compound	symmetry	method	remark	result	measured
B20 RuSi	-	derived from HSE06, and from the study of doping limits (r²SCAN, against HSE06's band edges)	-	span between the two doping limits 2.22 eV	-
hexagonal Ti5Si3 (0001)	P6_3/mcm	r2SCAN meta-GGA	-	surface energy 2.15 J/m²	-
AlB2-type Ni2Th	-	r2SCAN meta-GGA	-	volume 18.1 Å³ per atom	volume 17.34 Å³/atom (diffraction)
orthorhombic AlBa2Si (001)	Amm2	r2SCAN meta-GGA	on the second side of (001), N next to Ba, H to Si	energy of NH3's fragments side by side in r2SCAN -1.01 eV	-
HfSiO4	I41/amd	r²SCAN+rVV10	-	shear modulus 116 GPa; Young's modulus 299 GPa	Young's modulus 297 GPa (powder, nanoindentation)
orthorhombic GaCd2AgS4	Pmn2_1	the study of doping limits (r²SCAN, against HSE06's band edges)	-	n-type doping limit below the conduction-band bottom 0.25 eV; p-type doping limit above the valence-band top 0.70 eV; higher doping limit 0.70 eV	-
triclinic Be16Si16SbAs15P16	P1	r²SCANh	-	volume 17.8 Å³ per atom	-
cubic InPt4Gd (100)	F-43m	r2SCAN meta-GGA	-	work function 3.63 eV	-